crystal & space group & experiment & method & bulk modulus [GPa] \\
\hline
AlSiS3 & P-31m & - & HSE & 74 \\
Ba2Au6ZnGa & R-3m & - & GGA-PBEsol & 74 \\
Mo10B4AsP & I422 & - & PET-OMat-S (machine-learned potential) & 257 \\
Mg4Ir2GeSi & P-6m2 & - & GGA-PBEsol & 114 \\
Cs2K2CdAsP & R3m & - & HSE & 14 \\
silver gold aluminum oxide AgAuAl2O4 & P-6m2 & - & SevenNet-l3i5 (machine-learned potential) & 160 \\
CdZnSi2As4 & I-4 & - & PET-OMat-S (machine-learned potential) & 62 \\
bismuth selenide Bi2Se3 & Cm & Bi2Se3 (R-3m): bulk modulus = 32.9 GPa (powder, equation-of-state fit) & GFN1-xTB (tight binding) & 42 \\
Ba-Sr-Au compound Ba3SrAu6 & Amm2 & - & PET-OMAD-S (machine-learned potential) & 39 \\
zinc aluminum gallium selenide ZnAlGaSe4 & Imma & - & MACE-MPA-0+D3(BJ) (machine-learned potential) & 79 \\
Ca3S5O & Imm2 & - & MACE-MPA-0 (machine-learned potential) & 43 \\
V3B3C & Cmcm & - & PET-OMat-S (machine-learned potential) & 267 \\
barium iridium oxide BaIrO5 & P-1 & - & MACE-MPA-0 (machine-learned potential) & 37 \\
Zr-Ta-W compound Zr3TaW8 & P3m1 & - & PET-OMat-S (machine-learned potential) & 209 \\
Sr3MnNi2O9 & P-3m1 & - & PET-OMat-S (machine-learned potential) & 113 \\
Ag-Sn compound Ag3Sn & P63/mmc & - & MACE-MPA-0 (machine-learned potential) & 61 \\
iron cobalt silicide Fe3Co2Si3 & Cmmm & - & PET-OMat-S (machine-learned potential) & 207 \\
Hf-Sc-Rh-In compound Hf2ScRh2In3 & Ama2 & - & PET-OMat-S (machine-learned potential) & 108 \\
Ta-V-Mo compound TaV4Mo5 & P4/mmm & - & GGA-PBEsol & 242 \\
Ta5W3 & Im-3m & - & HSE & 246 \\
Ta6NbWC4N4 & Fmm2 & - & PET-OMAD-S (machine-learned potential) & 303 \\
Ta-Mn-Al compound TaMn4Al3 & P4/mmm & - & MACE-MPA-0 (machine-learned potential) & 137 \\
Co-Ga-Al compound Co6GaAl5 & Cmmm & - & GGA-PBEsol & 196 \\
barium gallium silicide Ba3Ga4Si2 & C2/m & - & GGA-PBEsol & 50 \\